Computed values

PBE0@PBE predicts that CsReN2F2(0 0 1) surface [C2/c] (12.2 Å thick film) has a computed energy gap of 3.19 eV.

HSE06@PBE predicts that YInGa2O6 [R3] has a computed energy gap of 3.98 eV.

PBE0 predicts that ordered CdIn1.5Ga0.5S4 [C2] has a computed energy gap of 2.72 eV.

PBE gives ordered Sn0.5Ge0.5(0 1 0) surface [Imm2] (slab thickness 21.5 Å, H-passivated) a computed energy gap of 0.00 eV.

HSE06 gives the (110) surface of rutile HfO2 [P42/mnm] (13.8 Å film) a computed energy gap of 5.36 eV. Experiment gives bulk HfO2 (phase not stated) a band gap of 5.8 eV (approximate).

HSE06@PBE predicts that a (0 1 0)-oriented surface of diaspore (HAlO2) [Pnma] (4.3 Å thick film) has a computed energy gap of 5.75 eV.

HSE06@PBE gives a sheet of gamma-In2S3 [P-3m1] (3 layers) a computed energy gap of 1.45 eV. In the lab, In2S3 (γ, P-3m1) shows an optical gap of 1.88 eV (300 K, As-doped, absorption).

revPBE gives ordered PbS0.5Se0.5(11-20) surface [R-3m] (4.2 Å thick film) a computed energy gap of 1.71 eV. In experiments on bulk PbS0.5Se0.5 (alloy, Fm-3m), the band gap is 0.33 eV (300 K).

HSE06@PBE gives niobia [Cm] a computed energy gap of 4.54 eV. As measured, Nb2O5 (phase not stated) has a band gap of 3.4 eV (approximate).

GFN1-xTB (tight binding) gives SiC [Ama2] (remark: doubtful: it relaxed to a cell whose proportions differ from the given one's by over 8%) a computed energy gap of 0.00 eV. Experimentally, SiC (α (mainly 6H), P63mc) has a band gap of 2.86 eV (298 K).

HSE06 gives InScO3 [C2/m] a computed energy gap of 4.59 eV.

HSE06@PBE predicts that a (110)-oriented film of aluminum antimonide (thickness t ≈ 9 Å) has a computed energy gap of 1.25 eV.

PBEsol gives cesium triiodide(0 1 0) surface [Pnma] (10.2 Å thick film) a computed energy gap of 1.79 eV. Experiment gives bulk CsI3 (Pnma) a band gap of 1.79 eV (single crystal).

LDA gives the (110) surface of diamond cubic Si [Fd-3m] (3.8 Å film, hydrogen-capped) a computed energy gap of 2.03 eV. Experiment gives bulk Si (diamond structure, Fd-3m) a band gap of 1.12 eV.

LDA gives Fe2CoNi(1 1 0) surface [P4/mmm] (6.0 Å thick film) a computed energy gap of 0.00 eV.

SCAN predicts that cubic gallium antimonide(1 1 0) surface (8.6 Å thick film) has a computed energy gap of 0.56 eV. In the lab, bulk GaSb (zinc-blende, F-43m) shows a band gap of 0.68 eV (direct).

HSE03 gives C2Si(11-20) surface [P3m1] (4.4 Å thick film) a computed energy gap of 0.39 eV.

HSE03 gives Ga3NAs2 [I-4m2] a computed energy gap of 0.00 eV.

HSE06 predicts that InAl3AsBi3(0 1 0) surface [Cm] (11.1 Å thick film) has a computed energy gap of 0.77 eV.

HSE06@PBE gives InB2N3 [Cm] a computed energy gap of 3.49 eV.

PBEsol gives gamma-cuprous iodide(1 1 0) surface (6.3 Å thick film) a computed energy gap of 0.85 eV. Experimentally, bulk CuI (F-43m) has a band gap of 2.95 eV.

HSE06@PBE predicts that 2H-LiNbS2 [P63/mmc] has a computed energy gap of 1.08 eV.

PBEsol gives a (001)-oriented film of Ti2Zn (approximately 11 Å thick, with Hf on the outermost Ti sites) a computed energy gap of 0.00 eV.

HSE06@PBE gives a 2D sheet of W3S5Se [Cm] (2-layer slab) a computed energy gap of 1.78 eV.